DFT results

Formula	Space group	Case	experiment	Theory	Remark	Calculated band-gap energy [eV]
In2PAs	Pca21	-	-	PBE+D3	doubtful: the gap is so narrow that the bands may be crossed or inverted	0.0
SbGa3N2AsP	Cm	-	-	PBEsol	-	0.0
Rb2TeCl3I3	R3m	-	-	PBE0@PBE	-	3.1
tetragonal ordered Sc0.6In0.4N	#139	biaxially strained by +1% in the (001) plane	-	PBE	doubtful: the k-points may have missed a band edge, or a crossing of bands	0.4
monoclinic Bi3SbTe6	#8	biaxially strained by -1% in the (100) plane	-	PBE+D3(BJ)	-	0.2
hexagonal ordered Mo0.5W0.5Se2	#187	-	Mo0.5W0.5Se2 (monolayer, P63/mmc): optical gap 1.57 eV (monolayer, 300 K, photoluminescence)	PBE	-	0.8
monoclinic ordered Hf0.5Zr0.5GeO4	#12	+1% axial strain in the [010] direction	-	HSE06@PBE	-	3.1
ScIn2AlN4	Pmm2	-	-	PBE	-	0.8
HfO2	Pca21	+1% uniaxial strain along [100]	unstrained HfO2 (phase not stated): band gap 5.8 eV	GW (G0W0 from PBE)	doubtful: the k-points may have missed a band edge, or a crossing of bands	6.0
trigonal ordered MgSe0.75Te0.25	#156	-	-	PBEsol	-	1.6
cubic SrTiO3	Pm-3m	-	band gap 3.2 eV (powder, photoelectrochemical photocurrent spectrum)	PBE	-	1.9
orthorhombic MnCu2	#62	-	-	LDA	-	0.0